Computed values

Formula & Symmetry & Case & Method & Remark & Result & measured \\
\hline
tetragonal xenon tetrafluoride & I4/m & applied [001]–[110] shear of +1.5% & rVV10 & - & energy relative to the unstrained cell 0.057 meV/atom; shear stress 0.078 GPa & - \\
monoclinic Rb$_{3}$KMg$_{2}$Pb$_{2}$ & Pm & - & PET-OMAD-S (machine-learned potential) & - & lowest optical phonon at the zone centre (negative if imaginary) 34.55 cm⁻¹ & - \\
monoclinic TeSeO$_{4}$ & C2 & - & PBEsol+D3(BJ) & - & mean electron mass 0.44 electron masses & - \\
Cu4Cd2HfSnS8 & Amm2 & +1.6% uniaxial strain along [100] & HSE & - & calculated smallest direct gap 1.648 eV; energy relative to the unstrained cell 1.088 meV/atom; uniaxial stress, positive in tension 1.117 GPa & - \\
tetragonal CdZn$_{3}$Te$_{4}$ & P$\bar{4}$m2 & - & Stillinger-Weber (force field) & - & shear modulus (Hill average) 20.09 GPa; Young's modulus (Hill average) 53.10 GPa; elastic constant C11 82.57 GPa; elastic constant C12 30.56 GPa; elastic constant C13 37.51 GPa; elastic constant C33 69.38 GPa & - \\
trigonal Lu$_{3}$IrCo$_{2}$ & P$\bar{3}$m1 & - & SevenNet-0 (machine-learned potential) & - & bulk modulus 123 GPa & - \\
rhombohedral Ba$_{3}$La$_{3}$YO$_{9}$ & R3 & - & GGA-PBEsol & - & volume 19 Å³ per atom & - \\
trigonal Sn$_{2}$Cd$_{6}$S$_{7}$Se & P3m1 & - & r²SCAN & - & calculated band gap 1.2 eV & - \\
cubic potassium manganese chloride & - & biaxial ε$_{∥}$ = -1%, (111) plane & GGA-PBEsol & - & net moment 0.0 μB per atom & - \\
Ba2CaAu & Pmmn & -1.6% biaxial strain in the (100) plane & LDA & - & calculated band gap 0.0 eV & - \\
Sc2Au & I4/mmm & - & GGA-PBEsol & without LO-TO splitting & top optical phonon 215 cm⁻¹ & - \\
orthorhombic HfZr$_{2}$N$_{2}$ & Immm & - & HSE & - & calculated band gap 0.0 eV & - \\
rutile titanium dioxide & P4$_{2}$/mnm & - & r²SCAN+D3(BJ) & - & hole mass (harmonic mean over directions) 2.466 m_e & TiO2 (anatase, I41/amd): hole mass 0.8 m_e (298 K) \\
orthorhombic C$_{2}$H$_{3}$As & Cmc2$_{1}$ & - & LDA & - & volume 12 Å³ per atom & - \\
hexagonal ScCr$_{2}$B$_{6}$ & P6/mmm & - & HSE & - & transverse speed of sound in a polycrystal 6.902 km/s; elastic Debye temperature 1102 K & - \\
monoclinic Ba$_{2}$BiTaO$_{6}$ & - & biaxial ε$_{∥}$ = +1.5%, (010) plane & r²SCAN & doubtful & hole mass (harmonic mean over directions) 0.419 m_e & - \\
trigonal Ga$_{7}$AlN$_{4}$P$_{4}$ & P3m1 & applied [0001]–[11$\bar{2}$0] shear of +3.38% & OFR2 & - & energy relative to the unstrained cell 2.903 meV/atom; shear stress 1.761 GPa & - \\
monoclinic WGaP & C2 & - & MS2 & - & density of states within about 0.2 eV of the Fermi level 0.278 states/eV per atom & - \\
orthorhombic Li$_{2}$Mn$_{2}$SnO$_{6}$ & Cmce & - & PBE+U & - & largest spin moment on one atom 3.840 μB & - \\
orthorhombic calcium manganite & Cmcm & - & PBEsol+U & - & mean electron mass 1.37 electron masses & - \\
vysotskite (PdS) & P42/m & +2.4% uniaxial strain along [100] & r²SCAN0 & - & calculated band gap 1.6 eV & PdS (P42/m): band gap 1.6 eV (approximate, n-type) \\
trigonal InGaN$_{2}$ & P$\bar{3}$m1 & - & GGA-PBEsol & doubtful & hole mass (harmonic mean over directions) 0.662 m_e & - \\
In4BiSe3 & I4/mmm & - & PET-MAD-S 1.6 (machine-learned potential) & - & energy of formation -0.4 eV per atom & - \\
Ti4AlN3 & P63/mmc & +3% biaxial strain in the (10-10) plane & HSE & - & calculated band gap 0.0 eV & unstrained Ti4AlN3 (P63/mmc): band gap 0 eV (a metal, no gap) \\
Ge3Si4C3 & R3m & at 6 GPa & MS2 & - & calculated band gap 0.0 eV & - \\
tetragonal HfZrTi$_{2}$Cr$_{2}$Ru$_{2}$ & P$\bar{4}$m2 & - & SevenNet-l3i5 (machine-learned potential) & without LO-TO splitting & top optical phonon 234 cm⁻¹ & - \\
stannite-type CZTSe & - & applied [110]–[001] shear of +2.25% & HSE & - & calculated band gap 0.6 eV & unstrained Cu2ZnSnSe4 (I-4): band gap 1.05 eV (single crystal, electrolyte electroreflectance) \\
triclinic Cr$_{4}$Al$_{11}$ & P$\bar{1}$ & uniaxial [100] strain of +1.2% & GGA-PBEsol & - & volume 15 Å³ per atom & - \\
monoclinic Y$_{4}$AlSiNO$_{8}$ & P2$_{1}$/c & - & GGA-PBEsol & - & energy of formation -3.2 eV per atom & - \\
Sr2ScRuO6 & P-1 & on the lattice of Sr2LaRuO6 & WC & - & largest spin moment on one atom 1.645 μB & unstrained Sr2ScRuO6 (P21/c): ordered moment 1.97 μB (for Ru, 3 K, neutron powder diffraction) \\
rhombohedral Sr$_{8}$SnPbO$_{12}$ & R$\bar{3}$ & uniaxial [11$\bar{2}$0] strain of +2% & HSE & - & onset of strong absorption (10 per μm) 4.442 eV; reflectance at 589 nm 10.06 %; refractive index at 589 nm 1.929; extinction coefficient at 589 nm 0.000; refractive index at 193 nm 2.354; extinction coefficient at 193 nm 0.451 & - \\
InSbSTe2 & Cm & - & SCAN & doubtful: it includes the strain energy of another functional's geometry & energy of formation 0.0 eV per atom & - \\